Computed values

compound & symmetry & method & result & experiment \\
\hline
MnTaN & P4/nmm & DFT-r2SCAN & maximum on-site magnetic moment 2.92 Bohr magnetons; magnetisation μ0M 0.00 T; abs(P(EF)) 0.0 %; lowest energy among non-FM spin configurations, referenced to FM -72 meV per magnetic atom & - \\
ordered Cs₀.₂₅Rb₀.₇₅F & Pm3̄m, cubic & r2SCAN+rVV10 & theoretical electronic band gap 5.87 eV & - \\
BaBiF₆ & C2, monoclinic & r2SCAN+rVV10 & average volume per atom 14.5 Å^3/atom & - \\
Ta₄Fe₅Si₃ & Amm2, orthorhombic & DFT-PBE & total magnetic moment per atom 0.19 μB per atom & - \\
Ba₄Hf₃S₁₀ & I4/mmm, tetragonal & DFT-HSE06 & theoretical electronic band gap 1.47 eV & - \\
SrNiO3 & Pnma & r2SCAN+U & mass density 5.36 g/cm3; decomposition energy (negative if stable) -49 meV per atom & - \\
SrCu₂SiS₄ & I4̄2m, tetragonal & r2SCAN+rVV10 & total magnetic moment per atom 0.00 μB per atom & - \\
CaEu₂H₆ & P6̄, hexagonal & r2SCAN+rVV10 & theoretical electronic band gap 0.49 eV & - \\
Cs₂NiAs₂ & Pnma, orthorhombic & DFT-HSE06 & theoretical electronic band gap 1.77 eV & - \\
K₂FeIO₆ & Fm3̄m, cubic & r2SCAN+U & maximum on-site magnetic moment 4.00 Bohr magnetons; magnetisation μ0M 0.00 T; lowest energy among non-FM spin configurations, referenced to FM -67 meV per magnetic atom & - \\
GdMgNi4 & F-43m & DFT-r2SCAN & G 61 GPa; Young's modulus E 159 GPa & - \\
Re₆BeB₂ & Fddd, orthorhombic & DFT-r2SCAN & enthalpy of formation -0.27 eV per atom & - \\
KFe₂S₃ & Cmcm, orthorhombic & DFT-r2SCAN & average volume per atom 23.0 Å^3/atom & volume 22.51 Å³/atom (diffraction) \\
BiCrTeO₆ & P312, trigonal & DFT-r2SCAN & mass density 6.96 g/cm3; decomposition energy (negative if stable) -17 meV per atom; E_coh 4.38 eV per atom & - \\
TiIn₂ & Pbam, orthorhombic & DFT-r2SCAN & theoretical electronic band gap 0.00 eV & - \\
NaV₂F₆ & P4₂nm, tetragonal & r2SCAN+U & decomposition energy (negative if stable) -4 meV per atom & - \\